Task: estimate the r2SCAN result for Ni<sub>3</sub>Ge (No. 225).
Answer: theoretical density 9.32 g/cc, energy above the lowest-energy combination of other phases 77 meV atom⁻¹, atomisation energy per atom 4.63 eV per atom and electronic DOS g(E<sub>F</sub>) 0.66 per eV per atom

Q: What does r²SCAN+rVV10 give for BaBiTeS2 (P21/m)?
A: The ΔH<sub>f</sub> is -1.17 eV per atom.

Task: estimate the PBE result for MnCo<sub>2</sub>S<sub>4</sub> (No. 74).
Answer: computed bandgap 0.00 eV

Q: What does PBE give for Sn<sub>3</sub>CuK (No. 107)?
A: The magnetic moment per atom is 0.00 Bohr magnetons per atom.

Q: What does r2SCAN give for cubic Hf<sub>3</sub>N<sub>4</sub>?
A: The ΔH<sub>f</sub> is -1.79 eV per atom.

Task: estimate the vdW-DF-cx result for Zn<sub>2</sub>P<sub>2</sub>Se<sub>6</sub> (No. 148).
Answer: magnetic moment per atom 0.00 Bohr magnetons per atom

Q: What does G0W0 with the Bethe-Salpeter equation (from r²SCAN) give for cubic HeAlF₃ (Pm3̄m)?
A: The lowest direct exciton energy (G0W0+BSE) is 13.60 eV and the computed exciton binding energy E<sub>b</sub> accounted for in the optical band gap is 2.11 eV.

Task: estimate the r2SCAN result for NiNbB<sub>2</sub> (No. 62).
Answer: theoretical density 7.52 g/cc, energy above the lowest-energy combination of other phases -51 meV atom⁻¹, atomisation energy per atom 6.54 eV per atom and electronic DOS g(E<sub>F</sub>) 0.23 per eV per atom

Task: estimate the r2SCAN result for the Ru<sub>2</sub>ThB<sub>2</sub>(101) surface (No. 70).
Answer: workfunction 4.00 eV

Task: estimate the r²SCAN+rVV10 result for PbSnMo2S6 (Pc).
Answer: ΔH<sub>f</sub> -0.81 eV per atom

Q: What does r2SCAN give for Be<sub>2</sub>YEu<sub>2</sub>Si<sub>4</sub> (No. 164)?
A: The ΔH<sub>f</sub> is -0.57 eV per atom.

Q: What does PBEsol give for ZnNa<sub>2</sub>O<sub>2</sub> (No. 72) (compare: structure)?
A: The band gap calculated with the PBEsol functional is 1.43 eV.

Task: estimate the DD-r²SCANH with spin-orbit coupling result for YTl<sub>5</sub>S<sub>4</sub> (No. 10).
Answer: computed bandgap 1.07 eV

Task: estimate the PBE result for Sn<sub>13</sub>Mg<sub>3</sub> (No. 229).
Answer: atomic volume 26.8 A^3/atom

Q: What does LDA give for K<sub>5</sub>As<sub>2</sub>O<sub>4</sub>N<sub>9</sub> (No. 1)?
A: The magnetic moment per atom is 0.00 Bohr magnetons per atom.

Task: estimate the r²SCAN+rVV10 result for Eu2I3Cl (Pmc21) (remark: the magnetic order is undecided).
Answer: largest atomic magnetic moment 6.91 μ_B, μ<sub>0M</sub> 0.82 T and energy advantage of parallel spin alignment over the best alternative arrangement 1 meV per magnetic atom

Q: What does r²SCAN+U+rVV10 give for CrO (No. 66)?
A: The largest atomic magnetic moment is 2.85 μ_B, the μ<sub>0M</sub> is 0.00 T and the energy advantage of parallel spin alignment over the best alternative arrangement is -287.3 meV per magnetic atom.

Q: What does PBE give for orthorhombic RbFeCl₃ (Amm2)?
A: The largest atomic magnetic moment is 3.42 μ_B, the μ<sub>0M</sub> is 0.00 T and the energy advantage of parallel spin alignment over the best alternative arrangement is -11 meV per magnetic atom.
When RbFeCl3 (P63/mmc) is measured, the ordered moment is 2 μB (for Fe, 1.6 K, neutron powder diffraction).

Q: What does HSE06 give for MoO<sub>3</sub> (No. 8)?
A: The computed bandgap is 0.00 eV.
In experiments on MoO3 (orthorhombic alpha-MoO3, Pnma), the band gap is 3.2 eV.

Task: estimate the r2SCAN result for SbO<sub>5</sub>P (No. 15).
Answer: atomic volume 12.5 A^3/atom
As measured, SbO5P (C2/c) has a volume of 12.35 Å³/atom (diffraction).

Q: What does r²SCAN+rVV10 give for FeCl4 (P2/m)?
A: The magnetic moment per atom is 0.00 Bohr magnetons per atom.

Q: What does r2SCAN give for TiScLiO<sub>4</sub> (No. 46)?
A: The magnetic moment per atom is 0.00 Bohr magnetons per atom.

Q: What does r²SCAN+U give for Cr<sub>2</sub>MoO<sub>6</sub>H (No. 31)?
A: The largest atomic magnetic moment is 2.44 μ_B, the μ<sub>0M</sub> is 0.84 T and the energy advantage of parallel spin alignment over the best alternative arrangement is 19 meV per magnetic atom.

Q: What does DD-r²SCANH with spin-orbit coupling give for ordered Cs<sub>0.5</sub>Rb<sub>0.5</sub>Cl (No. 166)?
A: The computed bandgap is 8.51 eV.

Q: What does HSEsol give for Ta<sub>2</sub>TlRbO<sub>6</sub> (No. 225)?
A: The computed bandgap is 1.63 eV.

Q: What does HSE06 give for FeYO<sub>3</sub> (No. 194)?
A: The E<sub>g</sub> (HSE06) is 3.10 eV.
As measured, FeYO3 (Pnma) has a band gap of 2.58 eV.

Q: What does r²SCAN+rVV10 give for (P3N3Br6)(Br2) (Cm)?
A: The magnetic moment per atom is 0.00 Bohr magnetons per atom.

Q: What does r2SCAN give for Ti<sub>3</sub>La<sub>2</sub>K<sub>2</sub>O<sub>10</sub> (No. 139)?
A: The atomic volume is 13.2 A^3/atom.

Task: estimate the r²SCAN+U result for WVSr<sub>2</sub>O<sub>6</sub> (No. 14).
Answer: ΔH<sub>f</sub> -2.85 eV per atom

Task: estimate the r²SCAN+D3 result for PtTeSe (P21).
Answer: atomic volume 25.2 A^3/atom

Task: estimate the r²SCAN+rVV10 result for ScNaI<sub>4</sub> (No. 63).
Answer: magnetic moment per atom 0.00 Bohr magnetons per atom

Q: What does PBE give for Y2WO6 (C2/c)?
A: The magnetic moment per atom is 0.00 Bohr magnetons per atom.